DFT results

Crystal & Space group & Case & Theory & Result & measured \\
\hline
orthorhombic Fr3MnO4 & No. 44 & S replacing O (6-fold site), sublattice concentration 1/16 & PBE0-1/3 & calculated largest spacing between adjacent energy levels near the Fermi level 4.465 eV; calculated occupied-unoccupied gap 4.465 eV; net magnetic moment of the simulation cell (spin only) 8 Bohr magnetons; highest spin magnetic moment among all atomic sites 1.750 Bohr magnetons & - \\
beta-mercury sulfide & - & Bi replacing Hg, sublattice concentration 1/16 & TM & calculated largest spacing between adjacent energy levels near the Fermi level 0.348 eV; calculated occupied-unoccupied gap 0.000 eV & HgS (F-43m): optical gap = 0.54 eV (film, absorption edge from transmission and reflection) \\
monoclinic Sn4S6SeTe & No. 8 & neutral Se-on-S antisite (site 1 of 4), calculated in a cell of 24 atoms & RS-DDH & calculated largest spacing between adjacent energy levels near the Fermi level 1.022 eV; calculated occupied-unoccupied gap 1.022 eV & - \\
monoclinic In3AlAs3Sb & No. 6 & neutral As-on-Al antisite, calculated in a cell of 32 atoms & GW (G0W0 from r²SCAN) & calculated largest spacing between adjacent energy levels near the Fermi level 0.659 eV; calculated occupied-unoccupied gap 0.659 eV & - \\